Sc₃YN [Pm3̄m]
functional: GGA-PBEsol
bulk modulus B: 83 GPa

LaSc₃As₄ [Pm3̄m]
functional: DFT-LDA
bulk modulus B: 87 GPa

beryllium telluride [F4̄3m]
functional: DFT-LDA
bulk modulus B: 65 GPa
lab value: bulk modulus = 66.8 GPa (zinc blende (B3), powder, 300 K)

Pb2ZnSTe2 [P-3m1]
functional: DFT-LDA
bulk modulus B: 60 GPa

BeZnS₂ [P6₃mc]
functional: GGA-PBEsol
bulk modulus B: 86 GPa

zinc-blende GaAs [F-43m], -2% biaxial strain in the (001) plane
functional: GGA-PBEsol
bulk modulus B: 77 GPa
lab value: unstrained GaAs (zincblende, F-43m): bulk modulus = 75.3 GPa

SrHgO2 [R-3m], -0.75% biaxial strain in the (0001) plane
functional: GGA-PBEsol
bulk modulus B: 65 GPa

α′-Ag₃In [Pm3̄m], at 5 gigapascals
functional: PET-OMAD-S (machine-learned potential)
bulk modulus B: 125 GPa